DFT results

gallium sesquisulfide (#148); HSE06; atomic volume: 18.7 A^3/atom [observed: Ga2S3 (Cc): volume 21.34 Å³/atom (294 K, diffraction)]
H₂I₃ (#43); HISS; DOS within ~0.2 eV of EF: 0.399 states/eV per atom
Ru₃Ir (#25); PBEsol (remark: doubtful); average electron speed at the Fermi level: 5.541 10⁵ m/s
Mg₂SiGePSb₃ (#1); optB86b-vdW (remark: doubtful); effective mass of electrons: 0.37 mₑ
SrMgPdSnGe (#20); r2SCAN+rVV10; formation enthalpy: -0.63 eV per atom
Al₄AsSb₃ (#38), P = 2 GPa; revTPSS; atomic volume: 26.9 A^3/atom
ZrSe₂I₂ (#12); HSE06+D3; computed Eg: 2.01 eV
nickel gallium sulfide (#12); HSE12; computed Eg: 2.24 eV [observed: NiGa2S4 (trigonal layered, P-3m1): optical gap 1.5 eV (single crystal, reflectance with Kramers-Kronig analysis)]
Sr₃CaCu₂ (#123); PBEsol; formation enthalpy: 0.07 eV per atom
alpha-diplatinum silicide; optB88-vdW; DOS within ~0.2 eV of EF: 0.246 states/eV per atom; average electron speed at the Fermi level: 10.94 10⁵ m/s
Fr₂LuAgI₆ (#225); PBEsol; effective mass of electrons: 0.21 mₑ
Ag₂CaSnCl₆ (#146); PBEsol; c33: 43.58 GPa; c44: 8.02 GPa; ν_VRH: 0.423; polycrystalline longitudinal elastic wave velocity vl: 3.501 km/s; vt (polycrystal): 1.276 km/s; elastic-constant Debye temperature TD: 146.6 K
Ba3Sc2Cu2O5Te2 (I4/mmm); r²SCAN; formation enthalpy: -2.55 eV per atom
CoAu₃ (#166); EAM (force field) (remark: without LO-TO splitting); highest-frequency Γ mode without LO–TO splitting: 214 cm-1
ZrAlB₄ (#47), 1/1 superlattice; PBEsol; K0: 226 GPa
PZT 50/50 (#6); MACE-MPA-0 (machine-learned potential) (remark: doubtful: it relaxed to a cell whose proportions differ from the given one's by over 8%); polycrystalline shear modulus in the Voigt-Reuss-Hill approximation: 26.28 GPa; E_VRH: 65.79 GPa; highest Gamma-point phonon wavenumber of the calculated cell: 749.5 cm-1; formation energy referenced to the P21/m phases of PbTiO₃ and PbZrO₃: 12.53 meV atom⁻¹; ν_VRH: 0.252; polycrystalline longitudinal elastic wave velocity vl: 3.627 km/s [observed: PbZr0.5Ti0.5O3 (alloy): shear modulus 30 GPa (ceramic, sample possibly porous)]